Simulation summary

crystal & symmetry & system & method & remark & effective mass of electrons [m0] & experimental value \\
\hline
WSSe & - & 2D sheet & vdW-DF-C09 & doubtful & 0.48 & - \\
ZnGeTi2O6 & R3 & -1% biaxial strain in the (0001) plane & mBJ & doubtful & 3.27 & - \\
HfSSe & P3m1 & - & r2SCAN+rVV10 & - & 0.57 & - \\
CuGaSiO4 & I2_12_12_1 & at 3 GPa & r2SCAN meta-GGA & - & 0.50 & - \\
Y3GaAlN5 & Cm & - & DFT-LDA & - & 0.32 & - \\
Sc2BiAlO6 & R3 & +6.75% shear strain between [11-20] and [0001] & MS2 & - & 0.87 & - \\
NaO3Cl & P2_1/m & - & TPSS & - & 2.40 & - \\
PbLa2TiO6 & R32 & at 6 GPa & DFT (PBE) & doubtful & 3.05 & - \\
Ti3SiO8 & C2/m & - & optB88-vdW & doubtful & 0.94 & - \\
YSc2In2N5 & Cm & - & DFT (PBE) & - & 0.46 & - \\
SnSi5C6 & Cm & +2.4% biaxial strain in the (001) plane & GFN1-xTB (tight binding) & - & 0.50 & - \\
LuCdAlC2 & P-4m2 & - & optB88-vdW & - & 0.25 & - \\
TiSi6C7 & R3m & -1.5% uniaxial strain along [0001] & GFN1-xTB (tight binding) & - & 1.60 & - \\
ordered Rb0.5Li0.5TaO3 & Amm2 & - & DFT (PBE) & - & 0.51 & - \\
ordered Mg0.25Zn0.75O & P3m1 & - & DFT-LDA & - & 0.20 & - \\
α-Ga2O3 & - & -0.5% biaxial strain in the (11-20) plane & DFT (PBE) & - & 0.21 & Ga2O3 (alpha (corundum, rhombohedral), R-3c): electron mass 0.297 m_e (film, in the basal plane, infrared ellipsometry) \\
LiNbO3 & C2/m & +1.6% uniaxial strain along [100] & DFT (PBEsol) & doubtful & 2.42 & - \\
KYTi2O6 & P4/mmm & - & AM05 & - & 0.56 & - \\
LaZrNO2 & Pmma & at 5 GPa & DFT (PBEsol) & - & 0.49 & - \\
ordered SrZr0.5Ti0.5O3 & P4/mmm & - & DFT (PBE) & doubtful & 0.70 & - \\
ordered Sc0.625In0.25Ga0.125N & Cm & - & DFT (PBEsol) & - & 0.42 & - \\
ordered ScTa0.5Nb0.5O4 & P2 & +2.25% shear strain between [010] and [100] & mBJ & - & 2.07 & - \\
GaAl2BN4 & P1 & - & DFT (PBE) & doubtful: the cells may differ in a second way, such as a distortion that only some of them made, so their differences needn't come from the stated change & 0.45 & - \\
ordered Ga0.5Al0.5N & Cm & - & DFT (PBEsol) & - & 0.24 & - \\
ordered Ga0.375Al0.625As & P3m1 & -1.2% biaxial strain in the (11-20) plane & r2SCAN meta-GGA & - & 0.15 & - \\
W3MoS5Se3 & Pm & at 2 GPa & GFN1-xTB (tight binding) & doubtful & 0.84 & - \\
ordered Ge0.25Si0.75O2 & C2 & -0.5% uniaxial strain along [010] & GLLB-SC & - & 0.68 & - \\
geikielite (MgTiO3) & - & +2% biaxial strain in the (0001) plane, other dimensions held & DFT (PBE) & doubtful & 3.42 & - \\
Ba3Sn2 & P4_32_12 & -1% uniaxial strain along [001] & mBJ & doubtful: the k-points may have missed a band edge, or a crossing of bands & 1.05 & - \\
MgZnSiGeO6 & R3 & - & DFT (PBE) & - & 0.32 & - \\
ordered LiGa0.5Al0.5O2 & C2/m & +2% biaxial strain in the (001) plane, other dimensions held & DFT (PBE) & - & 0.44 & - \\
ScGa3O6 & Cm & +3% biaxial strain in the (001) plane & r2SCAN meta-GGA & - & 0.31 & - \\